Benchmark for K2PdBr4 (P4/mmm)

Formation energy
- calculated, HSEsol: -1.338 eV/atom
- calculated, rev-vdW-DF2: -1.389 eV/atom
- calculated, RPBE: -1.22 eV/atom
- calculated, r2SCAN+rVV10: -1.32 eV/atom
- calculated, LDA: -1.414 eV/atom
- calculated, r2SCAN: -1.452 eV/atom
- calculated, PET-OMat-S (machine-learned potential): -1.313 eV/atom
- calculated, optB86b-vdW: -1.189 eV/atom
- calculated, PBE: -1.266 eV/atom
- calculated, PET-OMAD-S (machine-learned potential): -1.267 eV/atom
- calculated, PET-MAD-S 1.6 (machine-learned potential): -1.461 eV/atom
- calculated, revPBE: -1.339 eV/atom
- calculated, PBEsol: -1.286 eV/atom
- calculated, HSE06+D3: -1.326 eV/atom
- measured: -938.1 kJ/mol, or -1.389 eV/atom (formation enthalpy, 298.15 K, National Bureau of Standards selected thermochemical value)
- measured: -908.8 kJ/mol, or -1.346 eV/atom (formation enthalpy)

Highest zone-center phonon (calculated without LO-TO splitting)
- calculated, PET-OMAD-S (machine-learned potential): 256 cm⁻¹
- calculated, PBEsol: 258.1 cm⁻¹
- calculated, r2SCAN+rVV10: 250 cm⁻¹
- measured: 260 cm⁻¹ (vibrational spectroscopy)
- measured: 254 cm⁻¹ (powder, far-infrared spectrum)

Volume
- calculated, PET-OMat-S (machine-learned potential): 36.07 Å³/atom
- calculated, r2SCAN+rVV10: 32.55 Å³/atom
- calculated, SevenNet-l3i5 (machine-learned potential): 36.24 Å³/atom
- calculated, LDA: 29.93 Å³/atom
- calculated, PBEsol: 33.1 Å³/atom
- calculated, PET-MAD-S 1.6 (machine-learned potential): 33.94 Å³/atom
- calculated, HSE06+D3: 31.68 Å³/atom
- calculated, HSEsol: 33.42 Å³/atom
- calculated, r2SCAN: 34.05 Å³/atom
- calculated, PET-OMAD-S (machine-learned potential): 33.07 Å³/atom
- calculated, SCAN: 33.41 Å³/atom
- calculated, revPBE: 38.28 Å³/atom
- calculated, rev-vdW-DF2: 33.37 Å³/atom
- calculated, PBE: 35.99 Å³/atom
- measured: 33.79 Å³/atom (diffraction)

Density
- calculated, PBE: 3.32 g/cm³
- calculated, r2SCAN+rVV10: 3.67 g/cm³
- calculated, optB86b-vdW: 3.65 g/cm³
- calculated, HSEsol: 3.58 g/cm³
- calculated, r2SCAN: 3.51 g/cm³
- calculated, HSE06+D3: 3.78 g/cm³
- calculated, PBEsol: 3.611 g/cm³
- measured: 3.559 g/cm³